Computed values

| Crystal | Space group | Method | Volume [Å³ per atom] | expt. |
|---|---|---|---|---|
| Rb$_{2}$LaBiSe$_{4}$ | P2/m | r2SCAN+rVV10 | 32.6 | - |
| Sc4SnSiN | Cmcm | r2SCAN meta-GGA | 19.3 | - |
| PbMn$_{5}$Cl$_{12}$ | C2/m | r2SCAN+U+rVV10 | 24.1 | - |
| Pd$_{5}$Ag$_{6}$ | C2/m | r2SCAN meta-GGA | 16.7 | - |
| Sn$_{5}$Te$_{7}$ | C2/m | r2SCAN+rVV10 | 32.5 | - |
| Sc$_{3}$PdZn$_{3}$Ge$_{2}$ | P$\bar{6}$2m | r2SCAN meta-GGA | 17.1 | - |
| LiSc$_{2}$Cl$_{6}$ | R3 | r2SCAN meta-GGA | 23.1 | - |
| Ca2MnPuO6 | R-3 | r2SCAN+U | 12.6 | - |
| Br | Cmce | r2SCAN+rVV10 | 30.5 | volume 31.89 Å³/atom (5 K, diffraction) |
| Rb$_{3}$AgCu$_{2}$F$_{9}$ | P$\bar{1}$ | r2SCAN+U | 14.7 | - |
| Mn$_{3}$Ni$_{9}$Ga$_{4}$ | P4/mmm | r2SCAN meta-GGA | 11.8 | - |
| K$_{2}$NaCdF$_{6}$ | P2$_{1}$/c | r2SCAN meta-GGA | 15.7 | - |
| MoMnPd$_{4}$ | P4/mmm | r2SCAN meta-GGA | 14.8 | - |
| NbCoRhPt | Pmmm | r2SCAN meta-GGA | 14.2 | - |
| La2MnPt4Sb3 | P-4m2 | r2SCAN meta-GGA | 22.1 | - |
| Sr2IrZn3Ge4 | P-4m2 | r2SCAN meta-GGA | 19.8 | - |
| Cs$_{3}$RbAg$_{2}$F$_{9}$ | P$\bar{3}$m1 | r2SCAN meta-GGA | 19.4 | - |
| C$_{10}$H$_{8}$Cl$_{3}$N$_{3}$OS | P$\bar{1}$ | r2SCAN+rVV10 | 11.4 | - |
| Ti$_{6}$NbMn$_{2}$ | C2/m | r2SCAN meta-GGA | 15.5 | - |
| Na$_{3}$LaAc$_{2}$Te$_{6}$ | C2/m | r2SCAN+rVV10 | 35.6 | - |
| ScHf$_{2}$Rh | Immm | r2SCAN meta-GGA | 19.9 | - |
| MnAu$_{8}$In$_{2}$ | Immm | r2SCAN meta-GGA | 18.8 | - |
| Rb$_{3}$PO$_{3}$S | R3c | r2SCAN meta-GGA | 23.1 | - |
| ScPt$_{2}$In$_{2}$ | Pmmn | r2SCAN meta-GGA | 20.2 | - |
| AcMn$_{2}$PaO$_{8}$ | I$\bar{4}$ | r2SCAN+U | 13.4 | - |
| YMg$_{2}$GeN | P4/mmm | r2SCAN meta-GGA | 17.1 | - |
| C$_{11}$H$_{19}$Cl$_{4}$N$_{3}$O$_{2}$Sn | P$\bar{1}$ | r2SCAN+rVV10 | 10.8 | - |
| CuPdPuO$_{6}$ | P$\bar{1}$ | r2SCAN+U | 11.9 | - |
| Bi$_{2}$Cu$_{5}$B$_{4}$O$_{14}$ | P$\bar{1}$ | r2SCAN meta-GGA | 11.9 | - |
| MgZnS$_{2}$ | P3m1 | r2SCAN meta-GGA | 21.1 | - |
| Li$_{7}$Cu$_{2}$N$_{3}$ | R$\bar{3}$m | r2SCAN meta-GGA | 10.7 | - |
| Y3Ga3Al2O12 | Ia-3d | r2SCAN meta-GGA | 11.2 | - |